DFT results

CsBiIn₂Br₆ [R3] was studied in HSE06, where its volume per atom equals 44 Å³/atom.
wurtzite gallium phosphide (+1.2% biaxial strain in the (10-10) plane) was studied in HSE06, where its theoretical bandgap energy equals 2.0 eV. When GaP (wurtzite, P63mc) is measured, the band gap is 2.13 eV (nanostructure, 4 K).
Zn₄SSeTe₂ [P4̄2m] was studied in PET-MAD-S 1.6 (machine-learned potential) (remark: without LO-TO splitting), where its top zone-centre optical mode equals 266 1/cm.
Within PBEsol+DMFT, TiTaCu [P4/nmm] is found to have a largest local d moment surviving at long times in the paramagnet of 0.149 μ_B, a largest instantaneous d-shell magnetic moment of 1.641 μ_B and a m*/m_band of 1.088.
Mg₂CdZnTe₄ [P4̄2m] was studied in PBEsol, where its theoretical bandgap energy equals 1.5 eV.
Within r2SCAN, chalcopyrite AgAlSe2 [I-42d] (+2% uniaxial strain along [100], other dimensions held) (remark: without LO-TO splitting) is found to have a top zone-centre optical mode of 354 1/cm.
SrNiSi₃ [Fmm2] was studied in HSE06, where its theoretical bandgap energy equals 0.0 eV.
Ba₆MgZnSe₈ [R32] was studied in HISS+SOC, where its theoretical minimum direct band gap equals 2.851 eV, its polycrystalline shear modulus in the Voigt-Reuss-Hill approximation equals 21.01 GPa, its Hill Young's modulus EH equals 53.24 GPa, its C11 equals 73.17 GPa, its C12 equals 24.71 GPa and its C13 equals 20.28 GPa.
Within r2SCAN, Bi₂ZrO₅ [Cmc2₁] is found to have an effective mass of electrons of 0.44 m₀.
Within r²SCAN+D3(BJ)-ATM, AgGaSO5 [C2/c] (on the lattice of AgInSO5) is found to have a theoretical bandgap energy of 1.8 eV.
YSc2GaO [P4/mmm] was studied in vdW-DF2, where its out-of-plane (c-axis) ρλ product equals 12.90 10⁻¹⁶ Ω m².
NaCdCl₃ [Pm3̄m] was studied in LAK, where its volume per atom equals 28 Å³/atom.
ScY₄N₅ [I4/m] was studied in TASK (remark: doubtful), where its effective mass of electrons equals 0.26 m₀.
MgCdZnS3 [P63mc] was studied in N12-SX, where its theoretical minimum direct band gap equals 3.036 eV.
Within r2SCAN, MgHfN₂ [R3̄m] (on the lattice of MgTiN2) is found to have a theoretical bandgap energy of 1.1 eV.
Zr₄GeC₂As [P6̄m2] was studied in r2SCAN, where its E_f equals -1.1 eV atom⁻¹.
zirconium disulfide [R3̄m] was studied in HSEsol, where its theoretical bandgap energy equals 1.5 eV. In the lab, ZrS2 (P-3m1) shows a band gap of 1.82 eV.
Within PET-OMat-S (machine-learned potential), MoV [Pm3̄m] is found to have a volume per atom of 14 Å³/atom.
Within r2SCAN, CsZnP [P6̄m2] is found to have a theoretical minimum direct band gap of 1.196 eV.
TaZr₂SiC₄ [P3m1] (at 4.5 GPa) was studied in HSE06 (remark: without LO-TO splitting), where its top zone-centre optical mode equals 826 1/cm.
Within HSE06, PbGe [Imm2] is found to have a DOS near EF (about ±0.2 eV) of 0.110 states/eV per atom.
Heusler MnCo₂Sn (+3% uniaxial strain along [110], other dimensions held) was studied in LDA, where its DOS near EF (about ±0.2 eV) equals 0.366 states/eV per atom, its mean magnitude of the group velocity on the Fermi surface equals 4.908 10⁵ m/s, its spin polarisation in the vicinity of the Fermi level equals 74.71 % and its maximum local spin moment equals 3.114 μ_B. Measurements on unstrained MnCo2Sn (L2_1, Fm-3m) find an ordered moment of 3.6 μB (for Mn).
Within PBEsol, Nb₂WB₆ [R3̄m] is found to have a DOS near EF (about ±0.4 eV) of 0.385 states/eV per atom, a polycrystalline shear modulus in the Voigt-Reuss-Hill approximation of 192.7 GPa, a Hill Young's modulus EH of 479.8 GPa, a highest phonon frequency at q = 0 for the cell used in the calculation of 832.8 1/cm, a νH of 0.245 and a longitudinal sound velocity vl (polycrystalline) of 7.974 km/s.
Co3Ni [Pm-3m] (at 3 GPa) was studied in revTPSS, where its volume per atom equals 10 Å³/atom.
Within r²SCAN+SOC, La3Y3Hg3Mg2Al [Imm2] is found to have a volume per atom of 28 Å³/atom.
Within r2SCAN, B₂NP [P4̄m2] (-3% biaxial strain in the (110) plane) is found to have a theoretical minimum direct band gap of 1.300 eV.
Within PBEsol, MnPd2PtO6 [Cmmm] is found to have a DOS near EF (about ±0.4 eV) of 0.378 states/eV per atom, a spin polarisation in the vicinity of the Fermi level of -24.56 %, a highest phonon frequency at q = 0 for the cell used in the calculation of 724.9 1/cm and a maximum local spin moment of 3.415 μ_B.
Within r²SCAN+D3(BJ), MgThIBr5 [Cm] is found to have a hole eff. mass (directional harmonic avg.) of 2.039 m₀, a highest phonon frequency at q = 0 for the cell used in the calculation of 291.3 1/cm and a ΔE_mix vs. P3̄1m MgThI₆ and P3̄1m MgThBr₆ of 3.000 meV/atom.
Sr2CaSSe2 [C2/c] was studied in r2SCAN, where its average nearest-neighbor distance around Sr (CN = 6) equals 3.069 Å and its average nearest-neighbor distance around Ca (CN = 6) equals 2.998 Å.
Hg4SSeTe2 [I-42m] (+1.2% uniaxial strain along [110]) was studied in PET-OMat-S+D3(BJ) (machine-learned potential), where its volume per atom equals 31 Å³/atom.
ZnAsP [I212121] was studied in PBEsol (remark: without LO-TO splitting), where its top zone-centre optical mode equals 379 1/cm.
Within r2SCAN, Nb₂Cr₃Mo [R3̄m] (-1% biaxial strain in the (0001) plane) is found to have a volume per atom of 14 Å³/atom.